crystal  symmetry  case  experimental value  functional  remark  result
Ga6N5P  P3m1  biaxially strained by +3% in the (0001) plane, cell otherwise fixed  -  DFT (PBEsol)  -  theoretical energy gap 0.00 eV
CrSnF6 (chromium tin fluoride)  R-3  at the lattice parameters of CuSnF6  -  DFT (PBEsol)  -  net magnetic moment μ 0.43 μB/atom
TaPtTe4 (tantalum platinum telluride)  P2/m  -  -  PBE+D3(BJ)  -  V/N 25.8 Å3/atom
TiNbN2 (titanium niobium nitride)  P-6m2  +3% uniaxial deformation along [0001]  -  DFT (PBEsol)  -  average DOS within approximately ±0.2 eV of the Fermi level 0.427 states/eV per atom; average band velocity magnitude at E_F 3.678 10⁵ m/s; E_strained − E_unstrained 15.91 meV atom⁻¹; uniaxial stress (tension positive) 17.32 GPa
wurtzite AlAs  P63mc  -  AlAs (F-43m): volume 22.67 Å³/atom (diffraction)  LAK  -  V/N 23.5 Å3/atom
M'-LuTaO4  -  -  -  MS2  doubtful: it includes the strain energy of another functional's geometry  ΔE_f -3.36 eV/atom
Ta3Co3Ge2Si  P-6  -  -  DFT (PBEsol)  -  D_calc 12.20 g/cm³; average nearest-neighbor distance ⟨d_NN⟩ 2.425 Å; cell length a 6.196 Å; length of lattice vector c 3.657 Å; mean bond length between the Ta site and its 15 nearest neighbours 2.867 Å
Cr3Hf2ZrN6 (chromium hafnium zirconium nitride)  Amm2  [010]–[100] shear strain: +3%  -  PET-OMat-S (machine-learned potential)  -  E_strained − E_unstrained 3.296 meV atom⁻¹; σ_shear 3.360 GPa
Co2PdFe  P21/m  -2.25% biaxial strain in the (001) plane  -  DFT (PBEsol)  -  maximum distance from Fe to its first-shell neighbors 2.587 Å; lattice strain Δd/d_0 of the (001) planes 3.418 %
Cs2PbSnI6 (cesium lead tin iodide)  P4/m  biaxially strained by -3.6% in the (001) plane, cell otherwise fixed  -  DFT (PBEsol)  -  average nearest-neighbor distance ⟨d_NN⟩ 3.201 Å; minimum distance from Cs to its nearest neighbors 3.757 Å; maximum distance from Cs to its first-shell neighbors 4.126 Å
InCrO3 (indium chromium oxide)  Pnma  -  ordered moment 2.5 μB (for Cr, 1.5 K, neutron powder diffraction)  DFT (PBEsol)  not the ground state  largest local magnetic moment (spin contribution) 2.344 μ_B
KCuH3 (potassium copper hydride)  I4/mcm  +2.4% uniaxial deformation along [110]  -  PBE+D3(BJ)  doubtful: the cells may differ in a second way, such as a distortion that only some of them made, so their differences needn't come from the stated change  E_strained − E_unstrained -0.985 meV atom⁻¹; uniaxial stress (tension positive) -0.370 GPa
TiNbCo6  P4/mmm  -2% uniaxial strain along [001]  -  DFT (PBEsol)  -  average DOS within approximately ±0.2 eV of the Fermi level 1.090 states/eV per atom; E_strained − E_unstrained 3.427 meV atom⁻¹; uniaxial stress (tension positive) -4.611 GPa
α-Sr3P2O8  R-3m  -0.8% equibiaxial strain in (0001)  -  DFT (PBE)  -  electron effective mass 0.43 m₀
YSc2AlN4  Cmme  -  -  PET-OMAD-S+D3(BJ) (machine-learned potential)  -  isotropic shear modulus μ (Hill approximation) 152.8 GPa; Hill-averaged Young's modulus 367.0 GPa; highest Gamma-point phonon wavenumber of the calculated cell 735.2 cm^-1; ΔE relative to the I4/mmm configuration 26.50 meV atom⁻¹
In2B2N3As  Pmm2  -  -  DFT (PBE)  -  ΔE_f 0.13 eV/atom
Janus SnSSe  P3m1  -  -  PBE+D3(BJ)  -  D_calc 5.316 g/cm³; average nearest-neighbor distance ⟨d_NN⟩ 2.640 Å; cell length a 3.749 Å; length of lattice vector c 5.897 Å; mean bond length between the Sn site and its 6 nearest neighbours 2.654 Å
Be3CoFe8O16 (beryllium cobalt iron oxide)  P-4m2  -  -  PBE+U  -  V/N 9.9 Å3/atom
CaRu2TiO6 (calcium ruthenium titanium oxide)  R32  -  -  DFT (PBE)  -  V/N 11.1 Å3/atom
CdF2 (cadmium fluoride)  P42/mnm  at the lattice parameters of HgF2  -  PBE+D3(BJ)  doubtful  average nearest-neighbor distance ⟨d_NN⟩ 2.180 Å; mean bond length between the Cd site and its 2 nearest neighbours 2.180 Å
Sr2TiSnO6  I4/m  -  -  SCAN  -  theoretical direct band gap 3.527 eV
InBP2  R3m  -  -  DFT (PBEsol)  -  average DOS within approximately ±0.2 eV of the Fermi level 0.097 states/eV per atom; isotropic shear modulus μ (Hill approximation) 43.02 GPa; Hill-averaged Young's modulus 110.7 GPa; stiffness matrix element C11 120.3 GPa; stiffness matrix element C12 48.51 GPa; stiffness matrix element C13 60.03 GPa
GaB3As4  Imm2  at 3 GPa  -  r2SCAN+rVV10  -  cell length a 3.488 Å; unit cell dimension b 13.68 Å; length of lattice vector c 6.160 Å; D_calc 4.541 g/cm³; average nearest-neighbor distance ⟨d_NN⟩ 1.991 Å; mean distance between the As site and its first-shell neighbors 1.991 Å
In2Ga5As7  R3m  +2% biaxial strain in the (0001) plane  -  DFT-LDA  -  V/N 24.5 Å3/atom